First-principles data

According to r²SCAN+rVV10, Sr₃Pb₃N₂Bi₂ (P6̄m2) (periodic 1/1 multilayer) has a cell volume per atom of 27 Å^3/atom.

At the DFT (PBEsol) level, HfPd (P4/nmm) shows a cell volume per atom of 18 Å^3/atom.

When PtSi (Pnma) is measured, the volume is 14.95 Å³/atom (diffraction). According to HSEsol, orthorhombic PtSi has a cell volume per atom of 15 Å^3/atom.

According to r2SCAN meta-GGA, Sr3Ca3Zn2 (Pmma) (2 + 2 superlattice) has a cell volume per atom of 38 Å^3/atom.